Calculated properties

pseudo-hollandite TlCr₅Se₈
functional: rVV10
volume: 21.5 Å³/atom
measured: volume = 20.76 Å³/atom (diffraction)

rock-salt ytterbium(III) phosphide
functional: r²SCAN+D4
net moment: 0.34 μB/atom

Zn₃P₂S₈ (P4̄n2, tetragonal)
functional: revTPSS
energy of formation: -0.43 eV/atom

Cr3Si-type triniobium aluminide
functional: r²SCAN+D3
net moment: 0.00 μB/atom